DFT results

Q: What does DFT (r2SCAN) give for the (101) face of La-Sc-Zn compound LaSc5Zn4 in P4/mmm (13.1 Å thin film)?
A: The N(E) within ~0.2 eV of EF is 1.037 states/eV per atom.

Q: What does r²SCAN+D3(BJ)-ATM give for Rb2VCl3F(100) surface in Immm (8.4 Å thin film) (remark: not the ground state)?
A: The EA is 1.46 eV.

Q: What does DFT-PBEsol give for CdAl4As4Se in R3m?
A: The compression modulus is 68 GPa.

Task: estimate the vdW-DF2 result for Ag2GeTe3 in Cm.
Answer: N(E) within ~0.4 eV of EF 0.309 states/eV per atom

Q: What does DFT-PBEsol give for the niobium tin sulfide Nb3SnS6 in P6_322?
A: The N(E) within ~0.4 eV of EF is 0.330 states/eV per atom.

Task: estimate the DFT (r2SCAN) result for V_{Ag} (q = 0) in a sheet of silver cobalt chloride AgCoCl3 (calculated in a cell of 20 atoms) (remark: not the ground state).
Answer: thickness between the outermost atoms 7.927 Å, average outward movement of the atoms coordinating the defect site -0.101 Å and largest atomic shift in the host crystal 0.263 Å

Q: What does DFT (r2SCAN) give for the Ti-Ru-Al compound Ti2RuAl3 in P6_3/mmc?
A: The a is 5.109 Å and the unit cell dimension c is 8.180 Å.

Task: estimate the RS-DDH result for Br_{I} (site 1 of 3) in cesium beryllium iodide CsBe2I5 in C2 (site fraction 1/20).
Answer: theoretical widest gap in the density of states around EF 6.169 eV and theoretical E_LUMO − E_HOMO 6.169 eV

Task: estimate the DFT (LDA) result for Fe substituting for V in Mg2VO4 in Fd-3m (1 in 4) (remark: doubtful: it includes the strain energy of another functional's geometry).
Answer: energy of substitution 2.57 eV

Q: What does hybrid DFT (HSE06) give for RbNbAsO5Cl in P4/nmm?
A: The a is 6.681 Å and the unit cell dimension c is 7.901 Å.

Q: What does hybrid DFT (HSE06) give for Si2GeSn(100) surface in Ama2 (film thickness: 10.0 Å, termination: H)?
A: The EA is 3.40 eV.

Q: What does DFT (r2SCAN) give for Zn2CdHgTe3Se in Cm?
A: The orientationally averaged effective hole mass (harmonic average) is 0.169 m₀ and the energy relative to the composition-weighted average of Zn2CdHgSe4 and Zn2CdHgTe4 in their I-42m forms is 8.510 meV/atom.

When undoped GeO2 (rutile, P42/mnm) is measured, the band gap is 4.68 eV (10 K, optical absorption).
Task: estimate the HISS result for Se substituting for Ge in rutile GeO2 in P42/mnm (12.5% Se).
Answer: theoretical widest gap in the density of states around EF 3.767 eV and theoretical E_LUMO − E_HOMO 3.767 eV

Task: estimate the r²SCAN+SOC result for the (100) face of lanthanum palladium zinc germanide LaPdZnGe2 in I-4m2 (6.3 Å thin film) (remark: doubtful: the cell's symmetry or starting geometry may have kept it from a lower structure).
Answer: N(E) within ~0.2 eV of EF 0.508 states/eV per atom

Task: estimate the r²SCAN+D3(BJ) result for Ti_{In} in indium gallium aluminum antimonide InGaAlSb3 in P2 (site fraction 1/4).
Answer: energy of substitution 0.82 eV

Q: What does HSE03 give for the (10-10) face of palladium copper germanide Pd6Cu2Ge in P-62m (6.3 Å thin film)?
A: The N(E) within ~0.2 eV of EF is 0.289 states/eV per atom.